{"formula": "Mo3IrO8", "sg": "R-3", "case": "under biaxial strain of -1.6% in the (0001) plane", "xc": "PBE", "magnetic moment per atom [μB per atom]": 0.37}
{"formula": "CrSBr", "sg": "Pmmn", "xc": "HSEsol", "magnetic moment per atom [μB per atom]": 1.00, "observed": "saturation moment per atom = 0.9167 μB (orthorhombic layered van der Waals, single crystal, in a saturating field, magnetization)"}
{"formula": "Sn3Ge5", "sg": "Pmm2", "xc": "PBEsol", "DOS near E_F (about ±0.2 eV) [states/eV per atom]": 0.079}
{"formula": "Ba6SiGeO10", "sg": "I-42m", "case": "under biaxial strain of +0.5% in the (110) plane", "xc": "PBEsol", "volume per atom [A^3/atom]": 16.9}